Crystal; Space group; System; Method; Remark; Result; experiment
RhCo3Ni2Pt6; I4/mmm; -; HISS; doubtful: the cell isn't fully relaxed; "electronic density of states near the Fermi level (within about 0.4 eV) 0.324 states/eV per atom; spin polarization around the Fermi energy -35.02 %; maximum spin magnetic moment on a single atom 2.534 μ_B"; -
HfAlNbN3; P-3m1; P-3m1 order with 0% unlike pairs; HSE06; doubtful: it includes the strain energy of another functional's geometry; total energy with respect to the P3m1-ordered phase -0.238 meV atom⁻¹; -
CuV5C2; Immm; -; PBEsol; -; ΔEf -0.32 eV per atom; -
MgHgSn2O6; R3; -; PBEsol; -; conduction-band effective mass 0.20 m0; -
Ba3ZrTi2O9; Cmmm; at 6 GPa; vdW-DF3-opt1; -; volume 12.9 Å³ per atom; -
Re2MnO8; P-3m1; (0001)-plane biaxial strain: +0.5%; rVV10; not the ground state; volume 16.2 Å³ per atom; -
BiPtMgLi; F-43m; -; LAK; -; "electronic density of states near the Fermi level (within about 0.2 eV) 0.187 states/eV per atom; ⟨vF⟩ 6.892 10⁵ m/s"; -
Hf3Ge2; P4/mbm; external pressure of 10 GPa; HSE06; -; electronic density of states near the Fermi level (within about 0.2 eV) 0.483 states/eV per atom; -
V2HfC2; Immm; -; MS-B86bl; -; volume 12.1 Å³ per atom; -
Mn4FePtNi4; P4/m; -; HSE06; doubtful: it relaxed to a cell whose proportions differ from the given one's by over 8%; volume 13.6 Å³ per atom; -
ZrMnY2S6; R3; (10-10)-plane biaxial strain: +0.8%; HSE06; -; theoretical bandgap energy 2.59 eV; -
beta-B2O3; Cmc21; -; r2SCAN; -; volume 7.5 Å³ per atom; B2O3 (P3121): volume = 9.05 Å³/atom (diffraction)